Calculated properties

Formula  Space group  System  observed  Functional  Remark  Result
As2 Ga3 In1 Sb2  Pm, monoclinic  -  -  DFT-PBE  -  average volume per atom 28 Å³/atom
Bi1 Sb1 Se3  -  2D sheet  -  DFT-HSE06  -  calculated Eg (direct) 1.540 eV
Ba2 O6 Pb1 Zr1  P4/mmm, tetragonal  -  -  DFT-PBEsol  doubtful  direction-averaged hole mass mh (harmonic mean) 1.129 m0
Ge3 Si13  Cm, monoclinic  [100] axis strained uniaxially by +1%  -  DFT-PBE  -  direction-averaged hole mass mh (harmonic mean) 0.184 m0; energy relative to the unstrained structure 1.134 meV atom⁻¹; uniaxial normal stress (compression negative) 1.683 GPa
Mn1 O2 Pb1  R-3m, rhombohedral  -  -  DFT-PBE  -  average volume per atom 14 Å³/atom
3R-tungsten disulphide  R3m, rhombohedral  at p = 1.5 GPa  WS2 (P63/mmc) at ambient pressure: highest zone-centre phonon = 438.3 cm⁻¹ (powder, 300 K, infrared reflectance)  PBE+D3(BJ)  without LO-TO splitting  highest phonon wavenumber at q = 0 (without LO–TO splitting) 434 cm-1
LaAuCdCu  F-43m  at 4 GPa  -  DFT-PBEsol  -  average volume per atom 20 Å³/atom
Al4PAs3  P-43m  -  -  GFN1-xTB (tight binding)  -  average volume per atom 22 Å³/atom
Ba1 O9 Sr2 Ti3  P4/mmm, tetragonal  (001) in-plane biaxial strain of +0.8%  -  DFT-PBEsol  -  energy relative to the unstrained structure 1.665 meV atom⁻¹; half-trace of the in-plane stress tensor (compression negative) 2.922 GPa
Cu4 Ga1 O8 V1  I-4m2, tetragonal  -  -  DFT-r2SCAN  doubtful  ΔHf -1.4 eV atom⁻¹
Al1 In1 Sb2  P3m1, trigonal  -  -  DFT-PBE  -  mass per unit volume 4.818 g/cm3; average distance from each atom to its closest neighbor 2.744 Å; a 4.530 Å; cell parameter along the c axis 7.472 Å; ⟨d⟩ from the Al site to its 4 NNs 2.736 Å
B1 silicon carbide  -  -  -  revPBE  doubtful: it includes the strain energy of another functional's geometry  E − E(P63mc, form 1) 750.5 meV atom⁻¹
Nb2TaCo3  Cm  -  -  DFT (LDA)  -  D(E) averaged from about 0.4 eV below to about 0.4 eV above EF 1.038 states/eV per atom
α-manganese(II) telluride  P63/mmc, hexagonal  -  -  DFT-PBE  not the ground state  magnetization M 2.0 Bohr magnetons per atom
In3 Li5 O4  C2/m, monoclinic  -  -  DFT-PBE  -  D(E) averaged from about 0.4 eV below to about 0.4 eV above EF 0.192 states/eV per atom
GeBi2Te4  -  sheet, +1% biaxial strain in its plane  -  DFT-PBEsol  doubtful  EA 4.4 eV